Formula, Space group, Case, Functional, Remark, Calculated band gap [eV], experiment
Nb1 Nd1 O6 Ti1, P2_1/c, -, DFT-HSE06, 4f levels left out, 4.55, -
CsLiZnS2, I-4m2, -, r2SCAN+rVV10, -, 3.23, -
InGa3Al, I4mm, -, DFT-r2SCAN, -, 0.00, -
Nb1 Rb1 S3, Cmc2_1, -, r2SCAN+rVV10, -, 0.45, -
Ge1 Li3 Sb3 Te7, R3, -, DFT-HSE06, -, 0.94, -
Nb2 O13 Ti4, C2/c, -, DFT-r2SCAN, -, 2.49, -
Co1 Fe1 P5 S1, C2/m, -, DFT-r2SCAN, -, 0.00, -
Cd3Ga4MoO12, Ia-3, -, DFT-r2SCAN, -, 1.99, -
Ba1 Cl1 H1, P4/nmm, -, DFT-HSE06, -, 4.44, -
Na1 P1 Rb2, Cmcm, -, DFT-HSE06, -, 0.76, -
Ti2AlB2, P-6m2, -, r2SCAN+rVV10, -, 0.00, -
Be1 Li1 P1, R-3m, -, GW (G₀W₀@r2SCAN), -, 2.13, -
Ba1 O1, P6_3/mmc, -, DFT-r2SCAN, -, 2.77, Ba1 O1 (Fm-3m): band gap 4.2 eV (single crystal)
ordered LiSrSb0.5P0.5, P-6m2, -, DFT-HSE06, -, 1.59, -
Sr2NI, R-3m, -, DD-r2SCANH with spin-orbit coupling, -, 3.45, -
hemimorphite (Zn4Si2O7(OH)2·H2O), -, -, DFT-r2SCAN, -, 3.84, -
Ba1 Cd1 Te2, Cmc2_1, -, DFT-HSE06, -, 1.93, -
Cl1 Sb1, P2_1/m, -, DFT-HSE06, -, 0.00, -
spinel ZnGa2O4, Fd-3m, -, r2SCAN+rVV10, -, 3.24, -
inverse perovskite Ba3PbO, Pm-3m, -, r2SCAN+rVV10, -, 0.00, -
rhombohedral Pb2ScNbO6, R3m, -, DFT-HSE06, -, 4.05, "Pb2ScNbO6 (alloy, Pm-3m): band gap 3.2 eV (optical absorption edge)"
Na4 O12 Os1 Ti3, R3c, spin polarisation off, DFT-r2SCAN, -, 0.90, -
Pb1 Sr1, Cmcm, -, r2SCAN+rVV10, -, 0.00, -
In1 K1 Sn1 Te4, Immm, -, r2SCAN+rVV10, -, 0.00, -